DFT results

Crystal & Symmetry & System & Functional & Calculated smallest direct gap [eV] & lab value \\
\hline
orthorhombic LaTaN$_{2}$O & Fmmm, orthorhombic & +1.5% (100) biaxial strain, out-of-plane dimension fixed & PBEsol & 0.801 & unstrained LaTaN2O (alloy, Imma): band gap 2.0 eV (optical measurement) \\
boron oxide-I & - & relaxed from P31 & PBE0 & 9.468 & - \\